| Crystal | Space group | Case | Method | Remark | Calculated Eg [eV] | expt. |
|---|---|---|---|---|---|---|
| Sc7InN8 | Cmmm | - | GGA-PBE | - | 0.26 | - |
| SnSe | Cmcm | - | HSE06@PBE | - | 0.80 | SnSe (orthorhombic distorted rocksalt): band gap = 0.9 eV |
| NbC | Fm-3m | on the lattice of HfC | revPBE | - | 0.00 | unstrained NbC (NaCl type, Fm-3m): band gap = 0 eV (a metal, no gap) |
| YLa5O9 | P3m1 | -1.2% biaxial strain in the (0001) plane | GGA-PBE | - | 3.77 | - |
| In4TeSeS2 | P3m1 | - | LDA (VWN) | doubtful: the gap is so narrow that the bands may be crossed or inverted | 0.06 | - |
| orthorhombic BaSi2 | - | - | HSE | - | 1.27 | band gap = 1.3 eV (orthorhombic BaSi2 type, 300 K, indirect) |
| GeSi2O6 | C222 | - | LAK | - | 5.01 | - |
| MoHfCN | P3m1 | - | GGA-PBE | - | 0.00 | - |
| TaNbLi2O6 | R3 | on the lattice of Li2NbBiO6 | HSE06@PBE | - | 6.05 | - |
| PbZnSSe | R3m | - | GGA-PBE | - | 0.00 | - |
| VTiO4 | Cmmm | -0.8% biaxial strain in the (100) plane | GGA-PBEsol | - | 0.00 | - |
| NaLiI2O6 | Pc | - | r²SCAN | - | 2.54 | - |
| InTlCu2Se4 | I-4 | +2.4% uniaxial strain along [001] | HSE | - | 0.00 | - |
| Zn3Ni3Ge2 | Pmm2 | +1.12% shear strain between [001] and [010] | GGA-PBEsol | - | 0.00 | - |
| WMo | Cmmm | +1% biaxial strain in the (100) plane | vdW-DF-cx | - | 0.00 | - |
| Pd2Co3Ge2Si3 | Cmmm | at 8 GPa | r²SCAN | - | 0.00 | - |
| 4H-SiC | - | - | HSE06@PBE | - | 3.18 | band gap = 3.26 eV (4H, below 5 K) |
| I-AuBr | I41/amd | +2% biaxial strain in the (110) plane | DFT-LDA | doubtful: it relaxed to a cell whose proportions differ from the given one's by over 8% | 1.00 | - |
| SnSi2O6 | C2 | - | GGA-PBE | - | 3.21 | - |
| InCu2ScO4 | C2/m | +0.75% uniaxial strain along [001] | GGA-PBEsol | - | 1.14 | - |
| ordered Ba0.5Sr0.5F2 | P4/mmm | - | HSE06@PBE | - | 8.51 | - |
| anatase (TiO2) | - | -1% biaxial strain in the (001) plane | GW (G₀W₀@PBE) | - | 3.71 | unstrained TiO2 (anatase, I41/amd): band gap = 3.3 eV (powder, UV-vis diffuse reflectance) |
| InVTe3 | P3m1 | +2% biaxial strain in the (0001) plane | DFT-LDA | - | 0.00 | - |
| PbSn2In3Li2 | Pmmm | +1.5% biaxial strain in the (001) plane | GGA-PBEsol | - | 0.00 | - |